Simulation summary

At the PET-OMAD-S (machine-learned potential) level, VBiO₄ [#65] shows a mean atomic volume of 12.7 A^3/atom. In experiments on VBiO4 (Pbcn), the volume is 13.44 Å³/atom (diffraction).
At the MACE-MPA-0+D3(BJ) (machine-learned potential) level, NbTaMgO₆ [#102] (+1.5% biaxial strain in the (001) plane) shows a mean atomic volume of 11.9 A^3/atom.
According to revPBE, KZnP [P63/mmc] (-1% biaxial strain in the (0001) plane) has a mean atomic volume of 25.5 A^3/atom. As measured, unstrained KZnP (P63/mmc) has a volume of 24.48 Å³/atom (diffraction).
At the PBEsol level, ZrVC₂ [#123] shows a mean atomic volume of 10.8 A^3/atom.
According to PBE, PtSrSb [#187] has a mean atomic volume of 27.5 A^3/atom.
According to PBE, Sn₂GeSi₃N₈ [#6] (-1.2% uniaxial strain along [001]) has a mean atomic volume of 12.6 A^3/atom.
At the PBE level, Hg₂STe [#156] (at 1.5 GPa) shows a mean atomic volume of 30.8 A^3/atom.
At the PBEsol level, Al₃Ni₂Co [#123] (-1% biaxial strain in the (001) plane) shows a mean atomic volume of 11.6 A^3/atom.
At the rev-vdW-DF2 level, InBNP [P3m1] shows a mean atomic volume of 13.8 A^3/atom.
At the RPBE level, AlSc₃N₄ [#221] shows a mean atomic volume of 11.1 A^3/atom.
According to MACE-MPA-0 (machine-learned potential), RuFe [#129] (+1.5% biaxial strain in the (001) plane) has a mean atomic volume of 12.9 A^3/atom.
At the PBE level, Si3Ge2Sn [P3m1] (+2.25% uniaxial strain along [1-100]) shows a mean atomic volume of 24.3 A^3/atom.
At the PET-OMAD-S+D3(BJ) (machine-learned potential) level, Hg₃CdBr₈ [#111] (-2% biaxial strain in the (001) plane) shows a mean atomic volume of 30.2 A^3/atom.
At the EAM (force field) level, Pt₃W [#139] (-0.75% biaxial strain in the (001) plane) shows a mean atomic volume of 15.9 A^3/atom.
According to PET-OMat-S (machine-learned potential), CrAgS₂ [#160] (-2% biaxial strain in the (0001) plane) has a mean atomic volume of 18.0 A^3/atom. In the lab, unstrained CrAgS2 (R3m) shows a volume of 17.93 Å³/atom (4 K, diffraction).
According to RPBE, zinc-blende SiGe [F-43m] has a mean atomic volume of 22.6 A^3/atom.
At the r²SCAN level, Nb₂AsP [#9] shows a mean atomic volume of 16.7 A^3/atom.
At the PET-OMat-S (machine-learned potential) level, Cr₂MoSi₆ [#21] (+0.5% biaxial strain in the (001) plane) shows a mean atomic volume of 12.6 A^3/atom.
At the RPBE level, ferruccite (NaBF4) [Cmcm] shows a mean atomic volume of 13.3 A^3/atom. Experimentally, it has a volume of 12.11 Å³/atom (diffraction).
At the PBE level, Al₄NiPt₃ [#146] (+3% uniaxial strain along [11-20]) shows a mean atomic volume of 14.5 A^3/atom.
According to PBEsol, cubic MoBaO₃ (+1% biaxial strain in the (110) plane) has a mean atomic volume of 13.0 A^3/atom.
According to PBEsol, GaIn₂Sb₃ [#119] has a mean atomic volume of 32.6 A^3/atom.
According to MACE-MPA-0 (machine-learned potential), Ge2N2O [Cmc21] (-1% uniaxial strain along [001]) has a mean atomic volume of 14.1 A^3/atom. When unstrained Ge2N2O (Cmc21) is measured, the volume is 13.68 Å³/atom (diffraction).
At the rigid-ion Morse (force field) level, Sr3Ti2SnO9 [P4/mmm] (+1.5% biaxial strain in the (001) plane) shows a mean atomic volume of 12.8 A^3/atom.